{"formula": "VGaO4", "sg": "I-4", "case": "pressure: 4 GPa", "xc": "GAM", "remark": "without LO-TO splitting", "top zone-centre optical mode [cm^-1]": 869}
{"formula": "Ga5BP6", "sg": "Pmm2", "xc": "GFN1-xTB (tight binding)", "remark": "without LO-TO splitting", "top zone-centre optical mode [cm^-1]": 565}
{"formula": "MoLi3O3F3", "sg": "R3", "case": "pressure: 6 GPa", "xc": "r²SCAN+D3(BJ)-ATM", "remark": "without LO-TO splitting", "top zone-centre optical mode [cm^-1]": 961}
{"formula": "In3AuP2Se2", "sg": "P-4m2", "case": "with the lattice vectors of AgIn3P2Se2", "xc": "DFT-r2SCAN", "remark": "without LO-TO splitting", "top zone-centre optical mode [cm^-1]": 320}
{"formula": "BeSe", "sg": "P42/mnm", "case": "under uniaxial strain of +1% in the [001] direction", "xc": "PET-MAD-S 1.6 (machine-learned potential)", "remark": "without LO-TO splitting", "top zone-centre optical mode [cm^-1]": 561, "observed": "BeSe (F-43m): highest zone-centre phonon = 501 cm⁻¹ (film, Raman scattering)"}
{"formula": "SnScTe", "sg": "P4/nmm", "xc": "SevenNet-0 (machine-learned potential)", "remark": "without LO-TO splitting", "top zone-centre optical mode [cm^-1]": 191}
{"formula": "Au2MgZn", "sg": "P4/mmm", "xc": "DFT-r2SCAN", "remark": "without LO-TO splitting", "top zone-centre optical mode [cm^-1]": 249}
{"formula": "Pb2CaAsBr2Cl", "sg": "P4/mmm", "case": "on the lattice of Pb2CaSbBr2Cl", "xc": "DFT-r2SCAN", "remark": "without LO-TO splitting", "top zone-centre optical mode [cm^-1]": 126}
{"formula": "V2SrO6", "sg": "C2/m", "xc": "DFT-PBEsol", "remark": "without LO-TO splitting", "top zone-centre optical mode [cm^-1]": 905}
{"formula": "WNaCs2F6", "sg": "Fm-3m", "xc": "DFT-PBEsol", "remark": "without LO-TO splitting", "top zone-centre optical mode [cm^-1]": 519}
{"formula": "ScSr2O4", "sg": "I4/mmm", "xc": "HSE12s", "remark": "without LO-TO splitting", "top zone-centre optical mode [cm^-1]": 597}
{"formula": "Ba4P2O", "sg": "Cmce", "case": "(001) biaxial strain, ε = +0.5%", "xc": "DFT-r2SCAN", "remark": "without LO-TO splitting", "top zone-centre optical mode [cm^-1]": 385}